Simulation summary

With r2SCAN+U, we obtain for Pa$_{2}$CoCeO$_{8}$ [P4$_{2}$/nnm, no. 134] a ρ of 8.64 g/cm^3 and an energy relative to competing phases of 3 meV/atom. With r2SCAN+rVV10, we obtain for ZrI3 [Pmmn] a ρ of 5.11 g/cm^3, an energy relative to competing phases of -57 meV/atom and a cohesive energy (E$_{coh}$) of 3.70 eV/atom. As measured, ZrI3 (hexagonal, P63/mcm) has a density of 5.18 g/cm³. Calculations on Fe$_{2}$CsAs$_{2}$ [I4/mmm, no. 139] with LDA yield a formation energy per atom of -0.3 eV/atom. Calculations on B-type neodymium sesquioxide with r2SCAN yield a V/N of 16 A^3/atom. Experimentally, Nd2O3 (P321) has a volume of 15.35 Å³/atom (diffraction). With r2SCAN, we obtain for IrGd$_{2}$Ge [Amm2, no. 38] a magnetization M of 0.0 Bohr magnetons per atom. With r2SCAN+rVV10, we obtain for LiBC$_{2}$ [Amm2, no. 38] a V/N of 8 A^3/atom. With r2SCAN, we obtain for Fe$_{2}$NaO$_{4}$ [P$\bar{1}$, no. 2] a calculated smallest direct band-gap energy E$_{g}$,dir of 0.40 eV. With DD-r2SCANH with spin-orbit coupling, we obtain for TiRb$_{2}$Sb$_{2}$S$_{6}$ [R$\bar{3}$, no. 148] an E$_{g}$^dir − E$_{g}$ (DD-r2SCANH) of 0.04 eV. Calculations on Cu$_{2}$MgPr [R$\bar{3}$m, no. 166] with r2SCAN (remark: 4f moments left out) yield a magnetization M of 0.0 Bohr magnetons per atom. With r2SCAN, we obtain for Np$_{3}$CeO$_{8}$ [Cmmm, no. 65] a ρ of 10.16 g/cm^3, an energy relative to competing phases of -3 meV/atom and a cohesive energy (E$_{coh}$) of 7.02 eV/atom. With HSE06, we obtain for BaGeBr$_{6}$ [R$\bar{3}$, no. 148] a calculated E$_{g}$ of 1.8 eV. Calculations on RbPd2As2 [I4/mmm] with r2SCAN yield a V/N of 24 A^3/atom. Calculations on HgKCl$_{3}$ [Pm$\bar{3}$m, no. 221] with HSEsol yield a formation energy per atom of -1.2 eV/atom. Measurements on HgKCl3 (phase not stated) find a formation enthalpy of -671.1 kJ/mol. With r2SCAN, we obtain for CoV$_{5}$B$_{12}$ [P6/mmm, no. 191] a ρ of 5.27 g/cm^3, an energy relative to competing phases of 69 meV/atom, a cohesive energy (E$_{coh}$) of 6.30 eV/atom and a D(E$_{F}$) of 0.35 per eV per atom. With r2SCAN, we obtain for europium(III) oxybromide (EuOBr) [P4/nmm, no. 129] a V/N of 22 A^3/atom. Experiment gives EuOBr (P4/nmm) a volume of 20.57 Å³/atom (diffraction). Calculations on ScLiRb$_{2}$Sb$_{2}$ [P$\bar{4}$m2, no. 115] with r2SCAN yield a V/N of 34 A^3/atom. Calculations on TiO2 [Pmmn] with r2SCAN yield a V/N of 11 A^3/atom. Experiment gives TiO2 (P42/mnm) a volume of 10.39 Å³/atom (diffraction). With r2SCAN, we obtain for CuMnSeI [Cc] a highest magnetic moment on any atom of 4.22 μB, a magnetisation μ$_{0M}$ of 0.00 T and an energy gain of the FM state over the most stable alternative spin configuration of -67 meV per magnetic atom. Calculations on PbTlCs [I$\bar{4}$2m, no. 121] with r2SCAN yield a formation energy per atom of -0.2 eV/atom. Calculations on U$_{3}$Rb$_{2}$O$_{10}$ [I4/mmm, no. 139] with r2SCAN+U yield a formation energy per atom of -2.9 eV/atom. With PBE, we obtain for dimagnesium stannide (Mg$_{2}$Sn) [P$\bar{6}$2m, no. 189] a magnetization M of 0.0 Bohr magnetons per atom. With r2SCAN+rVV10, we obtain for TaLu$_{2}$NaO$_{6}$ [R3, no. 146] a V/N of 13 A^3/atom. Calculations on LuFe2Ge2 [I4/mmm] with r2SCAN yield a bulk elastic modulus of 117 GPa. Calculations on antifluorite dicalcium silicide (compare: elements) with BEEF-vdW yield an E$_{f}$ (BEEF-vdW) of -0.443 eV/atom and a standard deviation σ$_{BEEF}$ of the formation energy E$_{f}$ of 0.134 eV/atom. Measurements on Ca2Si (Pnma) find a formation enthalpy of -168 kJ/mol (powder, 298 K, Knudsen effusion mass spectrometry and microbalance).